Ru3As10P2 (space group P-1) was studied in DFT-PBEsol, where its transverse sound velocity vt of the polycrystalline aggregate equals 3.394 km s⁻¹ and its Debye characteristic temperature from elastic data equals 426.6 K.
Within DFT (LDA), triclinic HHgCl3 (space group P-1) is found to have a calculated Eg^dir of 2.711 eV.
MgAg2HfTe4 (space group I-42m) was studied in GW (G0W0@r²SCAN), where its calculated energy band gap equals 2.10 eV.
monoclinic Cu2CdPbSTe3 (space group Cm) was studied in AM05, where its mean density of states in a window of roughly ±0.2 eV centred on EF equals 0.276 states/eV per atom.
orthorhombic Ti4Pt4Ge3Si (space group Amm2) was studied in DFT-HSE06, where its calculated energy band gap equals 1.66 eV.
Within optB88-vdW, Ta2NbC3 (space group Amm2) is found to have a calculated energy band gap of 0.00 eV.
When AgF (Fm-3m) is measured, the volume is 14.89 Å³/atom (diffraction). Within rVV10, tetragonal silver fluoride (space group I4/mmm) is found to have a V/N of 15.9 Å³ per atom.
Within SevenNet-0 (machine-learned potential), trigonal Nb3VGa2C2 (space group P3m1) is found to have a c44 of 53.07 GPa, a ν (Hill average) of 0.368, a polycrystalline longitudinal elastic wave velocity vl of 5.645 km s⁻¹, a transverse sound velocity vt of the polycrystalline aggregate of 2.582 km s⁻¹ and a Debye characteristic temperature from elastic data of 357.9 K.
Within HISS, tetragonal Cu2InGaS4 (space group I-4) is found to have a calculated energy band gap of 2.38 eV.
Within PET-MAD-S 1.6 (machine-learned potential), trigonal FrK2F3 (space group P-3m1) is found to have a formation energy of -2.84 eV/atom.
hexagonal Ga2TeS (space group P63mc) (under an applied pressure of 2 GPa) was studied in DFT (LDA) (remark: without LO-TO splitting), where its maximum zone-center phonon frequency (no LO-TO splitting) equals 330 cm-1.
orthorhombic Al5Ge (space group Cmmm) was studied in DFT-HSE06 (remark: doubtful: it includes the strain energy of another functional's geometry), where its formation energy equals 0.09 eV/atom.
orthorhombic RbCa3ZnPAs2 (space group Pmm2) was studied in mBEEF, where its V/N equals 31.8 Å³ per atom.
Within DFT-PBEsol, TaTiMoP3 (space group R3) is found to have a compression modulus of 199 GPa.
tetragonal Rh3Pt (space group I4/mmm) was studied in WC, where its mean density of states in a window of roughly ±0.2 eV centred on EF equals 1.466 states/eV per atom and its Fermi velocity averaged over the Fermi surface equals 4.254 10⁵ m/s.
Ca4ZnCdAs4 (space group Cm) was studied in rev-vdW-DF2, where its formation energy equals -0.96 eV/atom.
rhombohedral Sc3AlO6 (space group R-3) was studied in DFT (LDA), where its calculated energy band gap equals 4.33 eV.
Nb2GaAl3 (space group R-3m) (at 9 GPa) was studied in DFT-r2SCAN, where its V/N equals 14.8 Å³ per atom.
orthorhombic CaPtPb2O6 (space group Cmmm) (+4.5% strain along [100], no Poisson relaxation) was studied in DFT (LDA) (remark: doubtful: the average over energy may be far from the value at the Fermi level itself, and can even change the other way), where its mean density of states in a window of roughly ±0.2 eV centred on EF equals 0.345 states/eV per atom.
orthorhombic Sr4InGa5Si2 (space group Imm2) was studied in r²SCAN+D3(BJ)-ATM, where its V/N equals 25.3 Å³ per atom.
Within vdW-DF-cx, tetragonal K2Na2OSe (space group P4mm) (+1.6% (100) biaxial strain, out-of-plane dimension fixed) is found to have an E_strain of 2.148 meV atom⁻¹ and a direction-averaged in-plane stress σip (positive for tension) of 0.981 GPa.
Within PBE0, tetragonal Cs2Na2OAt2 (space group I4/mmm) is found to have a calculated energy band gap of 3.06 eV.
Within HISS, rhombohedral Ge4SSeTe2 (space group R3m) (under an applied pressure of 4.5 GPa) is found to have a calculated energy band gap of 0.42 eV.
KFeF6 (space group R-3m) was studied in DFT-PBEsol (remark: doubtful), where its orientationally averaged effective hole mass (harmonic average) equals 3.972 m_e.